First-principles data

Ga3AlAs4 (Amm2), neutral As-on-Al antisite, pure-element reservoirs, 32-atom supercell; PBEsol; ΔEf: 2.30 eV
(10-10)-oriented NiAs-type chromium monotelluride surface (P63/mmc), 3.5 Å thick layer; PBEsol; workfunction: 4.58 eV
barium orthostannate (Pbam); MACE-MPA-0 (machine-learned potential); average volume per atom: 17.7 A^3/atom [lab value: Ba2SnO4 (I4/mmm): volume 16.17 Å³/atom (diffraction)]
MgZn3S4 (P3m1), neutral Mg vacancy, pure-element reservoirs, 32-atom supercell; MACE-MPA-0 (machine-learned potential); ΔEf: 5.01 eV
AlIn5PNAs3Sb (P1); PET-MAD-S 1.6 (machine-learned potential); E_form: -0.27 eV/atom
Ta2ZnS4 (P-3m1), two-dimensional (2D) nanosheet, 2L; LDA (remark: doubtful); DOS near EF (about ±0.2 eV): 0.124 states/eV per atom
HfTaS2Se2 (Pm), neutral S vacancy (next to 2 Hf and 1 Ta), pure-element reservoirs, 24-atom supercell; PET-OMat-S (machine-learned potential) (remark: doubtful: it includes the strain energy of another functional's geometry); ΔEf: 3.35 eV
4H-SiC (P63mc), P substituting for C (site 1 of 2), 1 in 16; PBE+D3 (remark: doubtful: it includes the strain energy of another functional's geometry); substitution energy: 2.47 eV
Ga3PAs2 (Imm2); r2SCAN; E_form: -0.48 eV/atom
Pt5Rh3 (I4/mmm); r2SCAN (remark: doubtful); ΔH_mix from the Fm-3m end members Rh and Pt: -16.70 meV atom⁻¹
(11-20)-oriented PbSiGe2 surface (R3m), 4.2 Å thick layer; PBE; ionisation energy: 4.61 eV
(010)-oriented orthorhombic molybdenum digermanide surface, 6.9 Å thick layer; PBE; workfunction: 4.50 eV
NaLiAl2O4 (C2/m), Ag-on-Na substitution, sublattice concentration 1/4; r2SCAN (remark: doubtful: it includes the strain energy of another functional's geometry); substitution energy: 3.85 eV
In3GaAs2Sb2 (Fmm2); r2SCAN; GH: 27.42 GPa; VRH Young's modulus: 69.93 GPa; Γ-point frequency of the computational cell's topmost phonon branch: 221.6 cm⁻¹; mixing energy relative to In2AsSb and Ga2AsSb in the P-4m2 structure: 7.620 meV atom⁻¹; ν_VRH: 0.275; empirically estimated Vickers hardness: 4.141 GPa
GaAl3Sb3As (Pm); r2SCAN; mean interatomic distance between antimony and its 4 nearest neighbouring atoms: 2.657 angstrom; mean interatomic distance between arsenic and its 4 nearest neighbouring atoms: 2.512 angstrom
(100)-oriented ramsdellite manganese dioxide surface (Pnma), 18.1 Å thick layer; HSEsol (remark: not the ground state); net magnetic moment μ: 1.00 μB per atom
zirconium nitride (P63/mmc), neutral Zr vacancy, (0001)-oriented, in-plane biaxial strain of +0.8%, supercell size 36 atoms; LAK; DOS near EF (about ±0.4 eV): 0.254 states/eV per atom
willemite-II silicon nitride (I-43d); HSE06@PBE; theoretical largest Eg near the Fermi energy: 5.492 eV; theoretical ε(lowest unoccupied) − ε(highest occupied): 5.492 eV [lab value: Si3N4 (amorphous): band gap 5.0 eV (approximate value)]
HfSi4C5 (I-4), neutral C vacancy (next to 4 Si), 40-atom cell; B3LYP; theoretical largest Eg near the Fermi energy: 1.343 eV; theoretical ε(lowest unoccupied) − ε(highest occupied): 0.000 eV
Nb2GeSe (Imm2); PET-MAD-S 1.6 (machine-learned potential); average volume per atom: 17.7 A^3/atom
Ga4AlZn3 (Imm2); PBE; E_form: 0.05 eV/atom
Li2GaAlO4 (C2/m); SevenNet-0 (machine-learned potential); B0: 126 GPa
SnSi2 (C2/m), (100) surface, 12.3 Å film, hydrogen-capped; HSE06; theoretical band-gap energy: 1.23 eV
(11-20)-oriented HfSe surface (P-6m2), 8.7 Å thick layer; LDA; DOS near EF (about ±0.2 eV): 0.657 states/eV per atom